DFT results

Within GW (G0W0 from LDA), antifluorite Na₂O is found to have a calculated minimum direct band gap of 3.861 eV.
ClPSi (P1, No. 1) (+1.6% uniaxial strain along [001]) was studied in PBEsol+D3(BJ), where its calculated minimum direct band gap equals 0.803 eV.
AlGaIn₂P₄ (R3m, No. 160) (on the lattice of In2GaAlAs4) was studied in r²SCANh, where its calculated minimum direct band gap equals 1.296 eV.
Within DFT-PBEsol, O₅Ta₂ (Cmmm, No. 65) (-2.4% uniaxial strain along [001], other dimensions held) is found to have a calculated minimum direct band gap of 2.807 eV. As measured, unstrained O5Ta2 (Amm2) has a band gap of 4.0 eV (powder, diffuse reflectance).
Within MS2, alpha-OPb (-1.5% biaxial strain in the (001) plane) is found to have a calculated minimum direct band gap of 2.257 eV. Experiment gives unstrained OPb (P4/nmm) a smallest direct gap of 2.84 eV (300 K, optical absorption).
Within PW91, rutile O₂Ti is found to have a calculated minimum direct band gap of 1.777 eV. In the lab, it shows a smallest direct gap of 3.2 eV (rutile).
2H-AgInO₂ was studied in mBJ, where its calculated minimum direct band gap equals 2.426 eV. Experiment gives AgInO2 (3-layer polytype, R-3m) a smallest direct gap of 3.0 eV (powder, diffuse reflectance).
Within DFT-r2SCAN, Pb2LaTaO6 (Pmm2) (at 1.5 GPa) is found to have a calculated minimum direct band gap of 2.392 eV.
Within PBE+D3(BJ), Na2Sb2O3Se (Imm2) (remark: doubtful: the cell isn't fully relaxed) is found to have a calculated minimum direct band gap of 1.247 eV.
Within DFT (LDA), akimotoite (MgSiO3) (R-3) is found to have a calculated minimum direct band gap of 6.476 eV. As measured, MgSiO3 (enstatite, Pbca) has a band gap of 8.8 eV (300 K, normal-incidence specular reflectance).
ordered Ge₀.₅Si₀.₅O₂ (P2₁, No. 4) (+2.25% shear strain between [001] and [010]) was studied in HSE06@PBE, where its calculated minimum direct band gap equals 5.899 eV.
Within HSE06@PBE, h-BN (P63/mmc) (-2% biaxial strain in the (0001) plane) is found to have a calculated minimum direct band gap of 5.004 eV. Experiment gives BN (hexagonal (h-BN), P63/mmc) a smallest direct gap of 6.45 eV (film, doped, 300 K, photocurrent excitation spectroscopy).
Within DFT-r2SCAN, CK₄O₆Zr (Imm2, No. 44) is found to have a calculated minimum direct band gap of 3.949 eV.
Within HSE06@PBE, β-O₆P₂Zn (+2% uniaxial strain along [100], other dimensions held) is found to have a calculated minimum direct band gap of 6.815 eV.
Within DFT-PBE, CrO₃ (Ama2, No. 40) (-3.6% biaxial strain in the (001) plane, other dimensions held) is found to have a calculated minimum direct band gap of 1.879 eV. Experimentally, unstrained CrO3 (Ama2) has an optical gap of 2.0 eV.
Within PBE+D3(BJ), MoSeTe (P-6m2) (+2.25% uniaxial strain along [1-100]) is found to have a calculated minimum direct band gap of 0.592 eV.